First-principles data

Compound, Symmetry, Case, observed, Theory, Result
tetragonal BiGeSbTe4, I-4m2, P = 2 GPa, "BiGeSbTe4 (trigonal, R-3m) at ambient pressure: band gap 0.2 eV", PBE, theoretical bandgap 0.0 eV
MnPdGe, P-62m, spins ferromagnetic, MnPdGe (P-62m): volume 15.17 Å³/atom (diffraction), r²SCAN, V/N 15 A^3/atom